## Pt2CoCu9 in P4/mmm, tetragonal
PW91 results
density of states within about 0.4 eV of the Fermi level: 0.611 states/eV per atom
spin polarisation near the Fermi level: -42.49 %
largest spin moment on one atom: 1.549 μB

## Li3AlH6 in R-3, +2% uniaxial strain along [0001]
PBE+D3(BJ) results
hole mass (harmonic mean over directions): 1.024 m_e

## Pb2CGe in R3m, rhombohedral
PET-OMat-S (machine-learned potential) results
remark: without LO-TO splitting
top optical phonon: 610 cm⁻¹

## Hf2CN in R-3m, rhombohedral, under biaxial strain of +1% in the (0001) plane
DFT (PBEsol) results
lattice constant a: 3.251 Å
lattice constant c: 15.67 Å
density: 13.30 g/cm³
mean distance to the nearest neighbour: 2.282 Å
shortest distance from C to its first shell of neighbours: 2.278 Å
longest distance from C to its first shell of neighbours: 2.278 Å

## Ge2N2O in Cmc2_1, orthorhombic
DFT (PBE) results
volume: 14.4 Å³ per atom
experiment: volume 13.68 Å³/atom (diffraction)

## PbSi2C3 in Imm2, orthorhombic, uniaxial [010] strain of +1.6%
PET-MAD-S 1.6+D3(BJ) (machine-learned potential) results
lowest optical phonon at the zone centre (negative if imaginary): 156.0 cm⁻¹

## CsNa2Fe2F7 in I4/mmm
PBE+U results
net moment: 0.00 μB per atom

## ordered Al2Se1.5Te1.5 in P2/m, monoclinic
DFT (PBE) results
remark: doubtful: it includes the strain energy of another functional's geometry
energy of formation: -0.51 eV per atom